{"formula": "hexagonal close-packed lanthanum", "xc": "TPSS", "average volume per atom [Å3/atom]": 36, "expt.": "La (Fm-3m): volume = 37.30 Å³/atom (diffraction)"}
{"formula": "EuPt₂B", "sg": "P6₂22, No. 180", "xc": "PBE+U", "cell length a [Å]": 5.628, "c-axis length [Å]": 7.637}
{"formula": "InGaAlN3", "sg": "Cc", "case": "+0.8% uniaxial strain along [010]", "xc": "PBE", "cell length a [Å]": 9.907, "b lattice parameter [Å]": 5.765, "c-axis length [Å]": 5.320, "mass density [g/cc]": 5.542, "mean nearest-neighbour distance [Å]": 1.964, "shortest Ga–X distance (X in the first shell) [Å]": 1.976}
{"formula": "K₃Cr₂Co₂O₈", "sg": "Pmmn, No. 59", "xc": "PBE+U", "average volume per atom [Å3/atom]": 12}